Simulation summary

Calculations on Mn substituting for Fe in C15 HfFe2 (Fd-3m) (25% Mn) with GGA-PBE yield an electronic DOS in a window of about ±0.4 eV centered on the Fermi energy of 0.892 states/eV per atom, a spin polarisation of the electronic states near the Fermi level of 14.40 %, a net magnetic moment of the simulation cell (spin only) of 5.959 Bohr magnetons and a maximum local spin moment of 1.918 Bohr magnetons.

Calculations on a neutral lithium-on-magnesium antisite (Li_Mg) in Hg2Li3Mg3 (P-6m2, no. 187) (24-atom simulation cell) with GGA-PBEsol (remark: doubtful) yield an electronic DOS in a window of about ±0.4 eV centered on the Fermi energy of 0.353 states/eV per atom.

With GFN1-xTB (tight binding), we obtain for 1T-NbSe2 (P-3m1, no. 164) an electronic DOS in a window of about ±0.4 eV centered on the Fermi energy of 1.034 states/eV per atom.

With GGA-PBEsol, we obtain for SnSi5 (P-3m1) an electronic DOS in a window of about ±0.4 eV centered on the Fermi energy of 0.102 states/eV per atom.

Calculations on Co2Ni2Rh (Immm, no. 71) with r2SCAN+rVV10 yield an electronic DOS in a window of about ±0.4 eV centered on the Fermi energy of 0.981 states/eV per atom, a spin polarisation of the electronic states near the Fermi level of -63.88 % and a maximum local spin moment of 1.942 Bohr magnetons.

Calculations on a neutral missing cobalt atom (v_Co) in CoFeSi4 (R-3m, no. 166) (24-atom simulation cell) with GGA-PBE yield an electronic DOS in a window of about ±0.4 eV centered on the Fermi energy of 0.548 states/eV per atom.

With WC, we obtain for a neutral O interstitial in ZrTaC2 (P4/mmm) (32-atom cell) an electronic DOS in a window of about ±0.4 eV centered on the Fermi energy of 0.255 states/eV per atom.

Calculations on a zirconium substitutional on tungsten (Zr_W) in CNNbW (Pmm2, no. 25) (at a (010) biaxial strain of -4.5% (ordered structure's axes), site fraction 1/8) with GGA-PBEsol yield an electronic DOS in a window of about ±0.4 eV centered on the Fermi energy of 0.199 states/eV per atom.

With GGA-PBEsol, we obtain for a neutral missing nitrogen atom (v_N) (next to 1 Hf and 5 Zr) in HfN5NbZr3 (Cm, no. 8) (30-atom simulation cell) an electronic DOS in a window of about ±0.4 eV centered on the Fermi energy of 0.358 states/eV per atom.

Calculations on CuGe2InO6 (R3, no. 146) with SCAN yield an electronic DOS in a window of about ±0.4 eV centered on the Fermi energy of 0.073 states/eV per atom.

With r²SCAN, we obtain for a gallium substitutional on aluminum (Ga_Al) (site 4 of 5) in Al10MoW (P312, no. 149) (1 of 40 replaced) an electronic DOS in a window of about ±0.4 eV centered on the Fermi energy of 0.178 states/eV per atom.

With r²SCAN, we obtain for a neutral missing lanthanum atom (v_La) in CuLa2O4 (Cmce, no. 64) (28-atom simulation cell) an electronic DOS in a window of about ±0.4 eV centered on the Fermi energy of 0.288 states/eV per atom.

With GGA-PBEsol, we obtain for BFe2 (I4/mcm, no. 140) an electronic DOS in a window of about ±0.4 eV centered on the Fermi energy of 0.867 states/eV per atom, a spin polarisation of the electronic states near the Fermi level of -6.24 % and a maximum local spin moment of 1.651 Bohr magnetons. Experiment gives it an ordered moment of 1.9 μB (tetragonal CuAl2-type, for Fe).

With GGA-PBE, we obtain for CTi2 (C2/m, no. 12) an electronic DOS in a window of about ±0.4 eV centered on the Fermi energy of 0.646 states/eV per atom.

Calculations on a phosphorus substitutional on tin (P_Sn) in Ge3Sn (P3m1, no. 156) (25% P substitution) with vdW-DF-cx yield an electronic DOS in a window of about ±0.4 eV centered on the Fermi energy of 0.220 states/eV per atom.

Calculations on LiMoN2 (Cm, no. 8) (at a (10-10) biaxial strain of +2%, indices referred to the ordered structure's axes) with GGA-PBE (remark: doubtful) yield an electronic DOS in a window of about ±0.4 eV centered on the Fermi energy of 0.524 states/eV per atom.

With rSCAN, we obtain for a carbon substitutional on nitrogen (C_N) in AsIn3NP (P3m1, no. 156) (1 of 4 replaced) an electronic DOS in a window of about ±0.4 eV centered on the Fermi energy of 0.138 states/eV per atom.

Calculations on a magnesium substitutional on scandium (Mg_Sc) in cubic Laves phase Al2Sc (1 of 8 replaced) with rSCAN yield an electronic DOS in a window of about ±0.4 eV centered on the Fermi energy of 0.467 states/eV per atom.

With LDA, we obtain for HfS2Se2W (P3m1, no. 156) an electronic DOS in a window of about ±0.4 eV centered on the Fermi energy of 0.203 states/eV per atom.

Calculations on a neutral Ru-on-Ta antisite in TaRuCo2 (P4/mmm) (32-atom cell) with r²SCAN yield an electronic DOS in a window of about ±0.4 eV centered on the Fermi energy of 0.958 states/eV per atom.

Calculations on an aluminum substitutional on silicon (Al_Si) (site 5 of 5) in GeSi7Ti4 (C2, no. 5) (14.3% Al substitution) with LDA yield an electronic DOS in a window of about ±0.4 eV centered on the Fermi energy of 0.427 states/eV per atom.

Calculations on TaSi2C2Sn (Imm2) with PBE+rVV10L yield an electronic DOS in a window of about ±0.4 eV centered on the Fermi energy of 0.356 states/eV per atom.

Calculations on a hafnium substitutional on tantalum (Hf_Ta) in TaTiW2 (Pmmm, no. 47) (1 of 8 replaced) with GGA-PBE yield an electronic DOS in a window of about ±0.4 eV centered on the Fermi energy of 1.058 states/eV per atom.

With MS2, we obtain for a neutral Pt vacancy in A15 Nb3Pt (Pm-3n) (32-atom cell) an electronic DOS in a window of about ±0.4 eV centered on the Fermi energy of 1.064 states/eV per atom.

Calculations on Hf4C3N (Pm-3m) with LDA+SOC yield an electronic DOS in a window of about ±0.4 eV centered on the Fermi energy of 0.186 states/eV per atom.

Calculations on a neutral missing potassium atom (Va_K) in KP4Sc3V (P-43m, no. 215) (36-atom simulation cell) with revPBE (remark: doubtful) yield an electronic DOS in a window of about ±0.4 eV centered on the Fermi energy of 0.913 states/eV per atom.

Calculations on a niobium substitutional on tantalum (Nb_Ta) in a sheet of MoSe4Ta (25% Nb substitution) with revPBE (remark: doubtful) yield an electronic DOS in a window of about ±0.4 eV centered on the Fermi energy of 0.513 states/eV per atom.

Calculations on HfNbO8TaTi (P-1, no. 2) with AM05 (remark: doubtful) yield an electronic DOS in a window of about ±0.4 eV centered on the Fermi energy of 0.498 states/eV per atom and a spin polarisation of the electronic states near the Fermi level of 18.29 %.

Calculations on Se substituting for S in pyrite-type NiS2 (Pa-3) (12.5% Se) with optB88-vdW yield an electronic DOS in a window of about ±0.4 eV centered on the Fermi energy of 0.746 states/eV per atom.

Calculations on a neutral carbon interstitial (C_i) in Al3B8Mg (Pmmm, no. 47) (48-atom simulation cell) with GGA-PBE yield an electronic DOS in a window of about ±0.4 eV centered on the Fermi energy of 0.106 states/eV per atom.

With LDA, we obtain for a chlorine substitutional on selenium (Cl_Se) in MoNbS3Se (P3m1, no. 156) (1 of 4 replaced) an electronic DOS in a window of about ±0.4 eV centered on the Fermi energy of 0.285 states/eV per atom.

With SCAN, we obtain for GeSi3C3Sn (Pm) an electronic DOS in a window of about ±0.4 eV centered on the Fermi energy of 0.067 states/eV per atom.